{"formula": "rhenium monosilicide", "sg": "No. 129", "experiment": "ReSi (P213): volume 13.61 Å³/atom (diffraction)", "xc": "DFT (r2SCAN)", "mean atomic volume [Å3/atom]": 13.4}
{"formula": "calcium metavanadate", "sg": "No. 12", "xc": "hybrid DFT (HSE06)", "computed bandgap [eV]": 4.12}
{"formula": "triiron aluminide", "sg": "No. 194", "experiment": "Fe3Al (Fm-3m): saturation moment per atom 1.3 μB", "xc": "DFT (r2SCAN)", "total magnetic moment per atom [μ_B/atom]": 1.83}
{"formula": "Pd4Cu5Al", "sg": "C2/m", "case": "no spin", "xc": "r2SCAN+rVV10", "E_form [eV/atom]": -0.32}
{"formula": "HfRh", "sg": "Pm-3m", "xc": "DFT (r2SCAN)", "total magnetic moment per atom [μ_B/atom]": 0.00}
{"formula": "Li2MgSiSe4", "sg": "No. 31", "xc": "DFT (r2SCAN)", "mass density [g cm⁻³]": 3.36, "energy above the lowest-energy combination of other phases [meV/atom]": -1, "cohesive energy per atom [eV/atom]": 3.60}
{"formula": "Cs2Ti5O11", "sg": "C2/m", "case": "neutral O vacancy", "xc": "DFT (r2SCAN)", "change in net magnetic moment per vacancy [μB]": 0.00}
{"formula": "barium cobalt orthosilicate", "sg": "No. 173", "xc": "r2SCAN+U", "mass density [g cm⁻³]": 4.58, "energy above the lowest-energy combination of other phases [meV/atom]": 17}
{"formula": "Fe12GaSi3(11-23)", "sg": "No. 166", "xc": "DFT (r2SCAN)", "surface energy [J m-2]": 2.15}
{"formula": "CaNb3O6", "sg": "Immm", "xc": "r2SCAN+rVV10", "shear modulus of elasticity [GPa]": 97, "modulus of elasticity [GPa]": 248}
{"formula": "Cd5ZnO6", "sg": "No. 12", "xc": "r2SCANh", "computed direct band gap [eV]": 0.99, "mass density [g cm⁻³]": 8.09, "energy above the lowest-energy combination of other phases [meV/atom]": 44}
{"formula": "Y16BiHf15O56", "sg": "No. 166", "xc": "DFT (r2SCAN)", "E_form [eV/atom]": -3.73}
{"formula": "η-trimanganese dinitride(001)", "sg": "No. 139", "xc": "DFT (r2SCAN)", "remark": "on (001), O next to Mn, H to N", "r2SCAN dissociative adsorption energy of H2O (adjacent fragments) [eV]": -0.07}
{"formula": "Pb8Zr4Ti3GeO24(100)", "sg": "No. 107", "xc": "DFT (r2SCAN)", "ionisation energy [eV]": 5.35}
{"formula": "β-trisilicon tetranitride", "sg": "No. 176", "case": "B_{i} defect", "xc": "DFT (r2SCAN)", "remark": "with the framework broken", "B binding energy (one added atom) [eV]": -5.70}
{"formula": "ZnBeTe2", "sg": "No. 122", "xc": "hybrid DFT (HSE06)", "computed direct band gap [eV]": 2.86, "computed band-gap energy (incl. SOC) [eV]": 2.49}
{"formula": "double perovskite strontium yttrium tantalate(010)", "xc": "DFT (r2SCAN)", "surface energy [J m-2]": 1.28}
{"formula": "Ti4Co4Ge7(321)", "sg": "No. 139", "case": "nonmagnetic calculation", "xc": "DFT (r2SCAN)", "surface energy [J m-2]": 1.76}
{"formula": "K2Te2O5", "sg": "P21/c", "xc": "DFT (r2SCAN)", "E_form [eV/atom]": -1.49}
{"formula": "RbPt5Ge2", "sg": "No. 71", "xc": "DFT (r2SCAN)", "bulk elastic modulus [GPa]": 123}
{"formula": "SmInS3", "sg": "No. 26", "xc": "hybrid DFT (HSE06)", "remark": "4f levels left out", "computed direct band gap [eV]": 2.36, "computed band-gap energy (incl. SOC) [eV]": 2.21}
{"formula": "Ga3Se4", "sg": "No. 166", "xc": "r2SCAN+rVV10", "mean atomic volume [Å3/atom]": 21.4}
{"formula": "CsHgBr3", "sg": "C2/c", "experiment": "CsHgBr3 (P32): volume 37.04 Å³/atom (296 K, diffraction)", "xc": "r2SCAN+rVV10", "mean atomic volume [Å3/atom]": 36.0}
{"formula": "rubidium aluminate", "sg": "No. 227", "xc": "HSE06+D3", "total magnetic moment per atom [μ_B/atom]": 0.00}
{"formula": "Ca2Mg3Al", "sg": "No. 166", "xc": "r2SCAN+rVV10", "mass density [g cm⁻³]": 1.92, "energy above the lowest-energy combination of other phases [meV/atom]": 30, "cohesive energy per atom [eV/atom]": 2.43, "electronic density of states at the Fermi level N(EF) [per eV per atom]": 0.60}
{"formula": "Fe4CoAl2", "sg": "R-3m", "case": "(11-20) surface", "xc": "DFT (r2SCAN)", "Ead of H using r²SCAN [eV]": -0.77, "Ead of N using r²SCAN [eV]": -0.81, "E_ads(H) − E_ads(N) (r2SCAN) [eV]": 0.043}
{"formula": "BaGa2As2", "sg": "No. 10", "experiment": "BaGa2As2 (P21/c): volume 25.62 Å³/atom (200 K, diffraction)", "xc": "DFT (r2SCAN)", "mean atomic volume [Å3/atom]": 26.0}
{"formula": "Sc2ZrAg2Cd", "sg": "No. 123", "xc": "DFT (r2SCAN)", "E_form [eV/atom]": -0.19}
{"formula": "LaCuOTe", "sg": "P4/nmm", "experiment": "band gap 2.31 eV (298 K, bulk sample)", "xc": "HSEsol", "computed direct band gap [eV]": 2.14, "mass density [g cm⁻³]": 7.24, "energy above the lowest-energy combination of other phases [meV/atom]": -25}
{"formula": "Rh2ZnAl", "sg": "No. 123", "xc": "DFT (r2SCAN)", "E_form [eV/atom]": -0.86}
{"formula": "MnFeAs(20-21)", "sg": "No. 189", "xc": "DFT (r2SCAN)", "surface energy [J m-2]": 0.99}
{"formula": "Ti2Rh3Cu", "sg": "P-3m1", "case": "(10-10) surface", "xc": "DFT (r2SCAN)", "surface energy [J m-2]": 2.40}